Computed values

barium silver aluminum fluoride (BaAgAlF₆) (P312)
functional: TPSS
effective mass of electrons: 0.63 m_0

zinc tungsten selenide (ZnWSe₄) (P2/c)
functional: AM05
enthalpy of formation: -0.1 eV atom⁻¹

zinc bromide (ZnBr₂) (P-3m1)
functional: DD-RSH-CAM
calculated E_gap: 5.4 eV

vanadium hafnium niobium oxide (VHf₂NbO₈) (Cmm2)
functional: optB88-vdW
magnetization M: 0.2 μB/atom

Hf2ZrGeSe8 (Cmmm)
functional: rMGGAC
near-Fermi-level density of states (DOS, window half-width ≈ 0.4 eV): 0.290 states/eV per atom

Fe4Pt3Ni (Pmmm)
functional: PBEsol
enthalpy of formation: -0.2 eV atom⁻¹

Rb2SeCl6 (Fm-3m)
functional: HSE06
lattice parameter along the a axis: 10.20 Å
density ρ: 2.894 g cm⁻³
mean nearest-neighbour (NN) spacing: 2.666 Å
expt.: a = 9.98 Å (K2PtCl6 type), density = 3.07 g/cm³ (cubic I1_1)

barium nickel oxide (Ba₃Ni₂O₆) (I4/mmm), -2.4% isotropic strain within the (100) plane
functional: MACE-MPA-0 (machine-learned potential)
energy relative to the unstrained structure: 8.343 meV/atom
avg. in-plane stress (+ = tension): -3.601 GPa

uranium oxide (U₃O₈) (P-62m)
functional: MACE-MPA-0 (machine-learned potential)
average volume per atom: 15 Å3/atom
expt.: U3O8 (C222): volume = 15.08 Å³/atom (diffraction)

PbGa₂Se₂Te₂ (Cccm)
functional: HSE06
calculated E_gap: 1.8 eV

Co4PtNi3 (C2/m)
functional: EAM (force field)
lowest zone-centre optic mode frequency (negative when imaginary): 69.64 cm-1

chromium ruthenium phosphide (CrRuP) (Pnma), P = 5 GPa
functional: LMBJ
maximum atom-resolved spin moment: 2.615 μ_B

chromium gallium phosphide (Cr₆GaP) (Pm-3)
functional: vdW-DF-cx
enthalpy of formation: -0.2 eV atom⁻¹

Pb₂OSe (P4/nmm)
functional: BEEF-vdW
average volume per atom: 26 Å3/atom

Co5AlCu (I4mm)
functional: EAM (force field)
remark: doubtful: it relaxed to a cell whose proportions differ from the given one's by over 8%
average volume per atom: 12 Å3/atom

MoReS₂Te₂ (Imm2), biaxially strained by +1.6% in the (001) plane, cell otherwise fixed
functional: PBEsol
near-Fermi-level density of states (DOS, window half-width ≈ 0.4 eV): 0.440 states/eV per atom
energy relative to the unstrained structure: 5.001 meV/atom
avg. in-plane stress (+ = tension): 2.301 GPa

copper zinc tin oxide (Cu₂ZnSnO₄) (P1)
functional: r2SCAN
average volume per atom: 13 Å3/atom

SbN₉ (R-3), P = 0.5 GPa
functional: r2SCAN+D3(BJ)
median energy of optical transitions: 5.808 eV

cubic perovskite CsHgCl₃
functional: MACE-MPA-0 (machine-learned potential)
bulk elastic modulus: 30 GPa

Al₂Ge₂O₇ (C2/c)
functional: r2SCAN
enthalpy of formation: -2.5 eV atom⁻¹

iron cobalt silicide (FeCoSi) (P6₃/mmc)
functional: EV93
calculated E_gap: 0.0 eV

Hf₂ReS₃Se₃ (Cm), -0.5% isotropic strain within the (001) plane
functional: r2SCAN+D3(BJ)
lattice parameter along the a axis: 12.81 Å
cell length b: 3.406 Å
c-axis length: 10.23 Å
density ρ: 7.497 g cm⁻³
mean nearest-neighbour (NN) spacing: 2.512 Å
minimum first-shell coordination distance d_min of S: 2.419 Å

Cs₄Au₂AsSb (Amm2)
functional: PET-OMat-S (machine-learned potential)
G_Hill: 4.21 GPa
aggregate Young's modulus Y (VRH): 11.45 GPa
Hill-averaged Poisson ratio: 0.359
longitudinal wave speed cL in a polycrystal: 1.847 km s⁻¹
isotropic aggregate VS: 0.865 km s⁻¹
ΘD (elastic): 83.82 K

SrPbTeO₆ (P312)
functional: mTASK
effective mass of electrons: 0.63 m_0

Fe5Al3 (Cmmm), +1.5% uniaxial strain along [001]
functional: PBEsol
magnetization M: 0.4 μB/atom

iron indium germanide (Fe₆InGe) (P4/mmm)
functional: PET-OMat-S (machine-learned potential)
average volume per atom: 13 Å3/atom

intermetallic TiNi₂Ga (P4/mmm), at the lattice parameters of TiNi₂Al
functional: HSE06
lowest zone-centre optic mode frequency (negative when imaginary): 137.4 cm-1

platinum selenide (Pt₃Se) (Cmcm), P = 12 GPa
functional: r2SCAN
average volume per atom: 16 Å3/atom

TiSe3 (Cmcm), +2.4% biaxial strain in the (010) plane
functional: rev-vdW-DF2
near-Fermi-level density of states (DOS, window half-width ≈ 0.2 eV): 0.167 states/eV per atom
energy relative to the unstrained structure: 6.887 meV/atom
avg. in-plane stress (+ = tension): 2.284 GPa

RuF2Br2 (Cmmm)
functional: optB88-vdW
remark: not the ground state
calculated E_gap: 0.0 eV

Te₂O₃F₂ (P-1), uniaxial [100] strain of +3.6%
functional: r2SCAN+D3(BJ)
lattice parameter along the a axis: 5.251 Å
cell length b: 6.125 Å
c-axis length: 6.821 Å
density ρ: 5.626 g cm⁻³
mean nearest-neighbour (NN) spacing: 1.919 Å
minimum first-shell coordination distance d_min of Te: 1.887 Å
expt.: Te2O3F2 (P-1): a = 5.153, b = 6.257, c = 6.888 Å (single crystal, single-crystal X-ray diffraction, on the paper's own axes)

lead zinc sulfide (Pb₂Zn₃S₅) (R3m), P = 3 GPa
functional: optB88-vdW
average volume per atom: 24 Å3/atom